Calculations on Si2GeSn in P3m1 with r2SCAN yield a unit-cell edge length a of 4.030 Å, a cell length c of 13.60 Å, a D_calc of 4.296 g/cm³, a mean distance to the closest neighbouring atom of 2.461 Å, a minimum first-shell distance around Sn of 2.583 Å and a first-shell Sn bond distance (max.) of 2.710 Å.

Calculations on Ge₃Si₃N₈ in C2 (+2.4% [001] uniaxial strain) with MACE-MPA-0 (machine-learned potential) yield a strain-induced change in total energy of 3.734 meV atom⁻¹ and a uniaxial stress (tension positive) of 4.671 GPa.

With MACE-MPA-0 (machine-learned potential), we obtain for HfSn₃S₈ in R-3m a wavenumber of the lowest-lying optical phonon at the Brillouin zone centre (negative if imaginary) of 52.27 cm⁻¹.

With TPSS, we obtain for LiSbSe₂ in P3m1 (remark: doubtful) a CBM effective mass of 0.13 m_e.

Calculations on lanthanum cobaltite in Imma (FM spin arrangement) with PBEsol yield a total magnetic moment per atom of 0.29 μB per atom. When LaCoO3 (phase not stated) is measured, the saturation moment per atom is 0.14 μB (epitaxial film under tensile strain).

With MACE-MPA-0 (machine-learned potential), we obtain for OsPAs in Pmn2₁ (under an applied pressure of 4 GPa) a cell volume per atom of 15.7 Å³/atom.

Calculations on CaHf₄O₈ in R-3m with CHGNet 0.3.0 (machine-learned potential) (remark: doubtful: it relaxed to a cell whose proportions differ from the given one's by over 8%) yield an elastic stiffness coefficient c44 of 14.40 GPa, a Poisson's ratio (Voigt–Reuss–Hill average) of 0.319, a longitudinal sound speed in the polycrystalline material of 3.210 km s⁻¹, a transverse elastic wave velocity in the polycrystal of 1.657 km s⁻¹ and an elastic Debye temperature θD of 226.2 K.

With r2SCAN, we obtain for TaNbC₂ in P3m1 an average DOS within approximately ±0.4 eV of the Fermi level of 0.325 states/eV per atom.

Calculations on CdMnO₂ in R-3m ((0001) biaxial strain, ε = +2.4%) with AM05 yield a total magnetic moment per atom of 1.24 μB per atom.

With PBE, we obtain for Ba₂ZrTiO₆ in Fm-3m ((110) biaxial strain, ε = -1.6%) a cell volume per atom of 13.9 Å³/atom.

Calculations on NaMgBO₃ in C2/c with SevenNet-l3i5+D3(BJ) (machine-learned potential) yield a cell volume per atom of 9.9 Å³/atom. Measurements on NaMgBO3 (C2/c) find a volume of 10.02 Å³/atom (295 K, diffraction).

Calculations on ilmenite magnesium metastannate (+1.5% [0001] uniaxial strain) with rigid-ion Morse (force field) yield a strain-induced change in total energy of 1.519 meV atom⁻¹ and a uniaxial stress (tension positive) of 2.806 GPa.

Calculations on GeHfO4 in P-421m with MACE-MPA-0 (machine-learned potential) yield an elastic stiffness coefficient c44 of 103.4 GPa, a Poisson's ratio (Voigt–Reuss–Hill average) of 0.273, a longitudinal sound speed in the polycrystalline material of 6.388 km s⁻¹, a transverse elastic wave velocity in the polycrystal of 3.567 km s⁻¹ and an elastic Debye temperature θD of 529.7 K.

With PBE, we obtain for ReCu in P4/mmm an average DOS within approximately ±0.2 eV of the Fermi level of 0.623 states/eV per atom, a mean Fermi velocity ⟨vF⟩ of 5.382 10⁵ m/s, an elastic stiffness coefficient c11 of 393.3 GPa, an elastic stiffness coefficient c12 of 235.4 GPa, an elastic stiffness coefficient c13 of 173.6 GPa and an elastic stiffness coefficient c33 of 286.5 GPa.

Calculations on MoFeAl₆ in C2/m ((100) biaxial strain, ε = -1.2%) with PBEsol yield a cell volume per atom of 13.9 Å³/atom.

With PBE+U, we obtain for LiCdVF₆ in P-31c a unit-cell edge length a of 5.236 Å and a cell length c of 9.727 Å. In the lab, LiCdVF6 (P-31c) shows a = 5.131, c = 9.52 Å (LiCaAlF6 type).

With HSE06@PBE, we obtain for GeSnO₄ in P2₁ a calculated band gap Eg of 4.04 eV.

With PET-OMat-S (machine-learned potential), we obtain for Ag2BaSnS4 in C2/m a formation energy of -0.60 eV/atom.

Calculations on YSc3Al2N6 in C2 (-2% biaxial strain in the (001) plane) with PBE yield a harmonic mean of the directional hole effective masses of 0.425 m_e, a strain-induced change in total energy of 13.54 meV atom⁻¹ and an average in-plane stress (tensile positive) of -10.05 GPa.

With PBE, we obtain for MgZn₃O₄ in Pmm2 (remark: doubtful) a harmonic mean of the directional hole effective masses of 0.598 m_e.

Calculations on InGaNSb in R3m with PBE (remark: doubtful) yield an average DOS within approximately ±0.2 eV of the Fermi level of 0.181 states/eV per atom.

With LDA, we obtain for HfZr3Se8 in P-3m1 a cell volume per atom of 23.4 Å³/atom.

Calculations on InAl₂Sb₃ in P3m1 with rVV10 yield a formation energy of 0.24 eV/atom.

With PET-OMat-S (machine-learned potential), we obtain for BaNi₂As₂ in I4/mmm (under an applied pressure of 20 GPa) a cell volume per atom of 16.2 Å³/atom.